Within WC, KMoSO (#160) is found to have a mean density of states in a window of roughly ±0.2 eV centred on EF of 0.445 states/eV per atom and an average vF of 4.377 10⁵ m/s.
NiZrO₃ (#161) was studied in GGA-PBEsol (remark: doubtful), where its harmonic mean of the directional hole effective masses equals 6.014 m₀.
SnTi₃Se₈ (#81) was studied in PET-MAD-S 1.6 (machine-learned potential), where its formation energy per atom equals -0.87 eV per atom.
In₃Sb (#25) was studied in GGA-PBE (remark: doubtful), where its length of lattice vector c equals 6.111 Å.
zirconium titanate (#119) was studied in DFT-LDA, where its computed bandgap energy equals 2.23 eV. Experimentally, ZrTiO4 (alloy, Pbcn) has a band gap of 3.65 eV (diffuse reflectance at room temperature).
BaNbS₃ (#194) was studied in GGA-PBEsol, where its density equals 4.842 g/cm³, its ⟨dNN⟩ equals 2.658 Å, its lattice constant a equals 6.768 Å, its length of lattice vector c equals 5.643 Å and its mean bond length between the Nb site and its 6 nearest neighbours equals 2.476 Å.
Within PET-OMat-S (machine-learned potential), NiPd (#166) is found to have a formation energy per atom of 0.05 eV per atom.
Within PBE+D3, BaCaF₂Cl₂ (#99) (+1.6% uniaxial strain along [001], other dimensions held) is found to have a computed lowest direct band-gap energy E_dir of 5.340 eV.
Within MACE-MPA-0 (machine-learned potential), rock-salt lead telluride (#225) (-0.5% biaxial strain in the (110) plane) is found to have an atomic volume of 35.2 Å3/atom. Experiment gives unstrained PbTe (Fm-3m) a volume of 33.60 Å³/atom (diffraction).
Within GGA-PBEsol, Hf₈N₅ (#115) (+2.4% uniaxial strain along [001]) (remark: doubtful) is found to have a total energy per atom referenced to zero strain of 7.336 meV/atom.
TaNbMo₂S₈ (#6) (-1.2% uniaxial strain along [010]) was studied in r²SCAN+D3(BJ), where its atomic volume equals 18.4 Å3/atom.
Within GGA-PBE, anti-Ruddlesden-Popper Ca₄Sb₂O (#139) is found to have a density of 3.835 g/cm³, a ⟨dNN⟩ of 2.696 Å, a lattice constant a of 4.712 Å, a length of lattice vector c of 16.38 Å and a d_avg (Ca site to first-shell neighbours) of 2.473 Å. Experimentally, it has a = 4.677 Å.
Ge₂SiC (#160) (at 12 GPa) was studied in GFN1-xTB (tight binding), where its atomic volume equals 15.1 Å3/atom.
Fe₃Co₂Ni (#123) (+1% uniaxial strain along [001]) was studied in EAM (force field), where its total energy per atom referenced to zero strain equals 0.207 meV/atom and its stress along the uniaxial loading direction (positive for tension) equals 0.546 GPa.
Within HSE, Ca2TiVO6 (P4/mmm) (at 1.5 GPa) (remark: doubtful) is found to have a largest local spin magnetic moment μ_spin of 0.778 μ_B.
Within TPSS, HfZrTiN3 (C2/m) is found to have a mean density of states in a window of roughly ±0.4 eV centred on EF of 0.317 states/eV per atom.
Within HSE, In2Al2As2SbP (Pm) (+1% biaxial strain in the (100) plane) is found to have a computed bandgap energy of 1.02 eV.
Within GGA-PBE, Fe5CuSe6 (R-3) (+1% biaxial strain in the (0001) plane) is found to have a magnetic moment of 0.89 μ_B/atom.
Within MACE-MPA-0 (machine-learned potential), copper scandium oxide (#194) (on the lattice of CuGaO2) is found to have a bulk modulus K of 218 GPa.
Within rev-vdW-DF2, TaWS₄ (#187) (-2% biaxial strain in the (0001) plane) is found to have an atomic volume of 18.1 Å3/atom.
Within CHGNet 0.3.0 (machine-learned potential), VNbO₄ (#7) (+1.6% biaxial strain in the (001) plane, other dimensions held) is found to have a total energy per atom referenced to zero strain of 5.561 meV/atom and a ⟨σ∥⟩ (tension positive) of 4.543 GPa.
Within PET-OMAD-S (machine-learned potential), VW₃ (#65) (+1.6% biaxial strain in the (010) plane) (remark: without LO-TO splitting) is found to have a highest optical phonon frequency at Γ of 260 cm⁻¹.
CdMgSSe (P3m1) (+0.5% biaxial strain in the (11-20) plane) was studied in DFT-LDA, where its harmonic mean of the directional hole effective masses equals 0.357 m₀.
Within PBE+U, La₅NiSb₃O₁₆ (#2) is found to have a formation energy per atom of -2.92 eV per atom.